{"formula": "CdZnSc4O8", "sg": "No. 216", "xc": "vdW-DF-cx", "harmonic mean of the directional hole effective masses [m0]": 0.946}
{"formula": "ZrPI", "case": "nanosheet, in-plane ε_xx = ε_yy = +3%", "xc": "r2SCAN", "harmonic mean of the directional hole effective masses [m0]": 2.425, "E(ε) − E(0) [meV atom⁻¹]": 16.78, "mean in-plane 2D stress (positive = tensile) [N/m]": 1.911}
{"formula": "WSe2 (tungsten(IV) selenide)", "case": "nanosheet, in-plane ε_xx = ε_yy = +1%", "xc": "r2SCAN", "harmonic mean of the directional hole effective masses [m0]": 0.405, "E(ε) − E(0) [meV atom⁻¹]": 2.691, "mean in-plane 2D stress (positive = tensile) [N/m]": 1.514}
{"formula": "ZrSi2O6", "sg": "No. 21", "case": "[100] axis strained uniaxially by -1%", "xc": "PBE", "remark": "doubtful", "harmonic mean of the directional hole effective masses [m0]": 2.012}
{"formula": "ordered InSe0.5S0.5", "sg": "No. 187", "xc": "PBE+D3(BJ)", "harmonic mean of the directional hole effective masses [m0]": 0.168, "G_H [GPa]": 16.63, "isotropic Young's modulus in the Voigt–Reuss–Hill (VRH) scheme [GPa]": 42.01, "elastic constant C11 [GPa]": 70.47, "elastic constant C12 [GPa]": 24.66}
{"formula": "YScAl4N6", "sg": "No. 8", "xc": "r2SCAN", "harmonic mean of the directional hole effective masses [m0]": 1.431}
{"formula": "Zn3In2Si3N8", "sg": "Pm", "case": "-1.5% uniaxial strain along [100], other dimensions held", "xc": "PBEsol", "harmonic mean of the directional hole effective masses [m0]": 0.773, "E(ε) − E(0) [meV atom⁻¹]": 2.277, "uniaxial stress σ (positive in tension) [GPa]": -4.048}
{"formula": "β-trisilicon tetranitride", "xc": "r2SCAN", "harmonic mean of the directional hole effective masses [m0]": 1.013}
{"formula": "Cd6SeSTe4", "sg": "No. 143", "case": "[1-100] axis strained uniaxially by +1.2%", "xc": "LDA", "remark": "doubtful: the gap is so narrow that the bands may be inverted", "harmonic mean of the directional hole effective masses [m0]": 0.134}
{"formula": "Cu2ScGaO4", "sg": "P-3m1", "xc": "PBE", "remark": "doubtful", "harmonic mean of the directional hole effective masses [m0]": 1.079}
{"formula": "ordered Na1.5Li1.5Bi", "sg": "No. 156", "xc": "r2SCAN", "harmonic mean of the directional hole effective masses [m0]": 0.215}
{"formula": "GaIn2BN4", "sg": "Cm", "xc": "rSCAN", "harmonic mean of the directional hole effective masses [m0]": 0.259}
{"formula": "Mg3N2O8", "sg": "No. 14", "case": "[001] axis strained uniaxially by +2%", "xc": "PBE", "remark": "doubtful", "harmonic mean of the directional hole effective masses [m0]": 7.672}
{"formula": "h-boron nitride", "sg": "No. 194", "case": "[1-100] axis strained uniaxially by -1.6%", "xc": "rev-vdW-DF2", "remark": "doubtful", "harmonic mean of the directional hole effective masses [m0]": 1.148}
{"formula": "MoS2", "case": "sheet, +3% uniaxial strain along a shortest lattice vector, other dimensions held", "xc": "PBE", "harmonic mean of the directional hole effective masses [m0]": 2.250, "E(ε) − E(0) [meV atom⁻¹]": 9.500, "2D uniaxial stress σ (positive in tension) [N/m]": 3.510}
{"formula": "TiMoN2O2", "sg": "No. 12", "case": "+1% equibiaxial strain in (010)", "xc": "PBEsol", "remark": "doubtful", "harmonic mean of the directional hole effective masses [m0]": 1.927}
{"formula": "Hf2ZrO6", "sg": "No. 164", "xc": "PBE", "harmonic mean of the directional hole effective masses [m0]": 0.720}
{"formula": "LiBO2", "sg": "P21/c", "case": "at 2 GPa", "xc": "PBEsol", "remark": "doubtful", "harmonic mean of the directional hole effective masses [m0]": 2.065}
{"formula": "Sc2B3N5", "sg": "No. 5", "xc": "LDA", "remark": "doubtful", "harmonic mean of the directional hole effective masses [m0]": 1.010}
{"formula": "WS2 (tungsten(IV) sulfide)", "sg": "No. 194", "case": "[1-100] axis strained uniaxially by +0.75%", "xc": "GFN1-xTB (tight binding)", "harmonic mean of the directional hole effective masses [m0]": 0.629, "E(ε) − E(0) [meV atom⁻¹]": 0.572, "uniaxial stress σ (positive in tension) [GPa]": 1.419, "experiment": "WS2 (single-layer 2H, P63/mmc): hole mass 0.45 m_e (monolayer, doped, 85 K, ARPES)"}
{"formula": "Zr2As3PS12", "sg": "No. 6", "xc": "r2SCAN", "remark": "doubtful", "harmonic mean of the directional hole effective masses [m0]": 0.860}
{"formula": "ordered W0.25Mo0.75Te2", "sg": "No. 44", "case": "biaxially strained by -1.5% in the (010) plane, cell otherwise fixed", "xc": "LDA", "harmonic mean of the directional hole effective masses [m0]": 0.656}
{"formula": "LaZrNO2", "sg": "I212121", "xc": "SCAN", "harmonic mean of the directional hole effective masses [m0]": 1.262}
{"formula": "WO3 (tungstia)", "sg": "No. 113", "xc": "r2SCAN", "remark": "doubtful", "harmonic mean of the directional hole effective masses [m0]": 1.648}
{"formula": "SnPtS2Se2", "case": "nanosheet, in-plane ε_xx = ε_yy = +1.2%", "xc": "PBE", "harmonic mean of the directional hole effective masses [m0]": 0.447, "E(ε) − E(0) [meV atom⁻¹]": 2.860, "mean in-plane 2D stress (positive = tensile) [N/m]": 1.024}
{"formula": "zinc-blende CdS", "sg": "F-43m", "case": "+0.75% biaxial strain in the (110) plane", "xc": "GLLB-SC", "harmonic mean of the directional hole effective masses [m0]": 0.382, "experiment": "unstrained CdS (wurtzite, zincblende): hole mass 0.8 m_e (300 K)"}
{"formula": "Sn3SiO8", "sg": "Pmmm", "case": "-1% biaxial strain in the (010) plane", "xc": "AM05", "harmonic mean of the directional hole effective masses [m0]": 1.791}
{"formula": "21R-carborundum", "sg": "No. 160", "xc": "PBE", "harmonic mean of the directional hole effective masses [m0]": 0.617, "experiment": "SiC (α, hexagonal, P63mc): hole mass 1 m_e"}
{"formula": "Sc2InGaO6", "sg": "R3", "xc": "r2SCAN+D3(BJ)", "remark": "doubtful", "harmonic mean of the directional hole effective masses [m0]": 2.242}
{"formula": "Hf2GeSiO8", "sg": "No. 35", "case": "shear strain of +5.4% between the [001] and [100] directions", "xc": "GLLB-SC", "harmonic mean of the directional hole effective masses [m0]": 3.058}
{"formula": "ordered TlCl0.5Br0.5", "sg": "No. 99", "xc": "PBE", "harmonic mean of the directional hole effective masses [m0]": 0.459}
{"formula": "Cd3Hg3S5Se", "sg": "No. 156", "xc": "mBJ", "harmonic mean of the directional hole effective masses [m0]": 0.428}